DFT results

Compound; Space group; Case; Method; Remark; Result; experiment
Ta2Pd(100) surface; Fmmm, #69; 12.7 Å film; HSE06; doubtful: it includes the strain energy of another functional's geometry; surface energy per unit area 2.67 J/m2; -
Ni3Sn-type Ni3In; -; silver incorporated on the nickel sublattice, 8.33% Ag; HSE06; doubtful: the cells may be in different spin or electronic states, so their differences needn't come from the stated change; "N(E) within ~0.4 eV of EF 0.293 states/eV per atom; DOS spin polarization near EF -7.91 %; total magnetic moment per cell 8.909 μB; max. atomic spin moment ms 0.962 μB"; -
In2Al3O8; C2/m, #12; -; MACE-MPA-0 (machine-learned potential); -; bulk modulus B 162 GPa; -
Sr3Pd2As3; Cmcm; (110) surface, 8.1 Å film; rev-vdW-DF2; -; theoretical band gap 0.00 eV; -
KRhF6; R-3m, #166; -; r2SCAN; -; max. atomic spin moment ms 1.258 μB; -
calcium hydride iodide; P4/nmm, #129; 2D sheet, 1 layer; TASK; -; valence band maximum below the vacuum level 6.89 eV; -
Ca3Mg4Sc; P4/mmm, #123; sodium incorporated on the calcium sublattice (next to 5 Ca, 8 Mg and 1 Sc), 1 in 12; PET-OMat-S (machine-learned potential); -; substitutional energy 0.54 eV; -
MgO2; Pa-3; Au substituting for Mg, 1 in 16; MGGAC; -; "total magnetic moment per cell 0.989 μB; max. atomic spin moment ms 0.522 μB"; -
HfCoSi; Pnma; (001) surface, 3.5 Å film; BEEF-vdW; -; workfunction 3.82 eV; -
Ga3PAsSb; Cm; Bi substituting for Sb (site 2 of 2), 8.33% Bi; PBEsol; -; theoretical gap between the highest occupied and lowest unoccupied levels 0.000 eV; -
Pt2NiGa; P4/mmm, #123; palladium incorporated on the platinum sublattice, 1 in 16; r2SCAN; -; "N(E) within ~0.4 eV of EF 0.543 states/eV per atom; DOS spin polarization near EF -47.63 %; total magnetic moment per cell 7.23 μB; max. atomic spin moment ms 0.721 μB"; -
Ca5Ge3O; Fmmm, #69; cobalt incorporated on the germanium sublattice (8-fold site), 1 in 12; r2SCAN; -; "a-axis lattice constant 10.90 angstrom; b-axis length 10.90 angstrom; unit cell dimension c 14.79 angstrom; ⟨dNN⟩ (dopant site, 8-fold coordination) 3.320 angstrom; change in average atomic volume -0.397 %"; -
LaNi6Si4; P-6m2; Bi substituting for Si (9-fold site), 1 in 12; r2SCAN; -; "a-axis lattice constant 6.676 angstrom; unit cell dimension c 3.840 angstrom; ⟨dNN⟩ (dopant site, 9-fold coordination) 2.597 angstrom; change in average atomic volume 3.746 %"; -
ScRhAu2(100) surface; I-4m2, #119; 8.1 Å film; HSE06; -; workfunction 4.10 eV; -
MgAg2Cu; Fmmm, #69; -; r2SCAN; -; N(E) within ~0.4 eV of EF 0.276 states/eV per atom; -
TiAs; P213; (001) surface, 12.5 Å film; r2SCAN-L; doubtful: it includes the strain energy of another functional's geometry; surface energy per unit area 1.04 J/m2; -
MgCd5S6; R3, #146; -; HISS; -; "theoretical largest energy gap near the Fermi level 3.045 eV; theoretical gap between the highest occupied and lowest unoccupied levels 3.045 eV"; -
CuO; P42/mmc; Cr substituting for Cu, 1 in 16; PBEsol; -; "N(E) within ~0.4 eV of EF 0.578 states/eV per atom; DOS spin polarization near EF 2.85 %; total magnetic moment per cell 2.385 μB; max. atomic spin moment ms 2.528 μB"; -
ordered LaNiGe0.5Si0.5; P4mm, #99; copper incorporated on the silicon sublattice, 1 in 4; r2SCAN+rVV10; -; substitutional energy 1.75 eV; -
MgZnBi; -; neutral magnesium antisite on the zinc site in a sheet, 24-atom cell; r2SCAN; doubtful; workfunction 3.85 eV; -
ordered LaRuIrAs1.5P0.5; C2, #5; -; HISS; -; N(E) within ~0.4 eV of EF 0.309 states/eV per atom; -
silver tetrabromomercurate(II); I-42m, #121; (101) slab, 5.4 Å film; r2SCAN+SOC; -; theoretical band gap 2.47 eV; -
PtAuAg2; R-3m, #166; -; r2SCAN; -; V/N 16.7 Å^3/atom; -
SiO2; P1; -; HSE06; -; V/N 17.1 Å^3/atom; volume = 14.74 Å³/atom (diffraction)